Calculations on C14H8Se2 in P21/c (+1% biaxial strain in the (100) plane) with rVV10 yield a cell volume per atom of 11.6 Å3/atom. In experiments on unstrained C14H8Se2 (P21/c), the volume is 12.07 Å³/atom (298 K, diffraction).
With PET-OMat-S (machine-learned potential), we obtain for trigonal FeCo9Pd2 in P3m1 a cell volume per atom of 11.7 Å3/atom.
Calculations on triclinic Sc2Si4O11 in P-1 (at a pressure of 3 GPa) with r²SCAN+D3(BJ) yield a cell volume per atom of 13.6 Å3/atom.
With r2SCAN, we obtain for triclinic Ta3NbO6 in P-1 ([100] axis strained uniaxially by +2.4%) a cell volume per atom of 13.9 Å3/atom.
Calculations on trigonal Mg4Hg2STe5 in P3m1 (at a pressure of 1 GPa) with TM yield a cell volume per atom of 24.7 Å3/atom.
Calculations on Co7Ni5 in Pmm2 (+3% uniaxial strain along [001]) with HSE06 (remark: doubtful) yield a cell volume per atom of 11.9 Å3/atom.
With EAM (force field), we obtain for cubic WCu3 in Fm-3m (-1.2% equibiaxial strain in (001)) a cell volume per atom of 13.3 Å3/atom.
Calculations on NpCl4 in I41/amd with r2SCAN yield a cell volume per atom of 26.7 Å3/atom. In the lab, NpCl4 (I41/amd) shows a volume of 25.38 Å³/atom (diffraction).
With rev-vdW-DF2, we obtain for monoclinic SnGeSe2 in P21/m a cell volume per atom of 25.5 Å3/atom.
With PBEsol, we obtain for orthorhombic Ag3NbSeTe3 in Ima2 a cell volume per atom of 30.3 Å3/atom.
With r2SCAN, we obtain for trigonal AgCuF6 in P312 a cell volume per atom of 12.0 Å3/atom.
With r²SCAN+D3(BJ), we obtain for hexagonal NbS2 in P-6m2 (at a pressure of 2 GPa) a cell volume per atom of 19.9 Å3/atom.